A15 Cr3Pt was studied in GGA-PBEsol, where its atomic volume equals 12.3 Å^3/atom. Experiment gives it a volume of 13.08 Å³/atom (diffraction).
Within SevenNet-l3i5 (machine-learned potential), Nb4SiC2Sb (space group P-6m2) is found to have a modulus of rigidity (Hill average) of 61.03 GPa, a Young's modulus (Voigt–Reuss–Hill average) of 163.2 GPa, a stiffness matrix element C11 of 239.5 GPa, a stiffness matrix element C12 of 121.4 GPa, a stiffness matrix element C13 of 134.2 GPa and a stiffness matrix element C33 of 247.0 GPa.
Within r2SCAN meta-GGA, Ti3Mo3Ge2Si (space group P-62m) (remark: doubtful) is found to have a room-temperature resistivity of 114.9 micro-ohm cm.
Within r2SCAN+rVV10, Y3ScAs3S (space group Amm2) is found to have a DOS within ~0.4 eV of E_F of 0.236 states/eV per atom.
HfNbCSn (space group P63mc) was studied in GGA-PBEsol, where its room-temperature resistivity equals 26.1 micro-ohm cm.
Within BLYP, RbMgP (space group P4/nmm) is found to have a computed E_g^dir of 1.239 eV.
Within LAK, full-Heusler Co2FeSi is found to have a DOS within ~0.2 eV of E_F of 0.143 states/eV per atom, a near-E_F spin polarization of 95.66 % and a largest local magnetic moment (spin contribution) of 3.127 μB. Experiment gives it an ordered moment of 2.6 μB (L2_1 full Heusler, for Fe, 300 K, XMCD at L2).
CdB2C2 (space group Pnnm) was studied in SOGGA, where its atomic volume equals 10.6 Å^3/atom.
Within SCAN+rVV10, BaNbNO2 (space group P4mm) is found to have a formation enthalpy of -2.64 eV atom⁻¹.
InAgSeTe (space group R-3m) was studied in r2SCAN meta-GGA, where its formation enthalpy equals -0.34 eV atom⁻¹.
Within WC, KBi2NbO6 (space group C2/m) is found to have a computed bandgap of 2.90 eV.
Within GGA-PBEsol, Rb2CaMgAs2 (space group P-4m2) is found to have a bulk modulus K of 25 GPa.
BeZnI3Br (space group P1) was studied in rVV10, where its bulk modulus K equals 12 GPa.
Within rev-vdW-DF2, BaIrRhO6 (space group P312) (uniaxially strained by +1% along [0001]) is found to have a DOS within ~0.2 eV of E_F of 0.664 states/eV per atom.
Within r2SCAN meta-GGA, Zn3SO2 (space group Pm) is found to have an ω_max(Γ) of the simulation cell of 535.9 cm-1 and an energy relative to the composition-weighted average of ZnO and ZnS in their R3m forms of 103.6 meV per atom.
PbO (space group Fm-3m) was studied in DFT-LDA (remark: doubtful: the gap is so narrow that the bands may be crossed or inverted), where its computed E_g^dir equals 0.026 eV. Experimentally, PbO (P4/nmm) has a smallest direct gap of 2.84 eV (300 K, optical absorption).
Within HSE06 hybrid DFT, HfNb4 (space group R-3m) is found to have a formation enthalpy of 0.07 eV atom⁻¹.
Within HSE06+D3(BJ), SbN9 (space group R-3) (at 6 GPa) is found to have an atomic volume of 12.0 Å^3/atom.
Within TPSS, Cd2HgBe2S5 (space group R3m) is found to have a computed E_g^dir of 1.183 eV.
Within r2SCAN meta-GGA, CaO (space group F-43m) is found to have a total energy with respect to the NaCl-type structure of 248.9 meV per atom.
Within r2SCAN meta-GGA, V2SiO5 (space group I41/amd) (uniaxially strained by -3% along [001]) (remark: without LO-TO splitting) is found to have a maximum zone-center phonon frequency (no LO-TO splitting) of 981 cm-1.
Within BEEF-vdW, PtSSe (space group P3m1) (remark: doubtful: it relaxed to a cell whose proportions differ from the given one's by over 8%) is found to have an atomic volume of 23.1 Å^3/atom.
Within r2SCAN meta-GGA, Ti2PtAgAl2 (space group P-6m2) is found to have a computed bandgap of 0.00 eV.
BaSrCa2O2S2 (space group P3m1) was studied in GGA-PBEsol, where its atomic volume equals 23.9 Å^3/atom.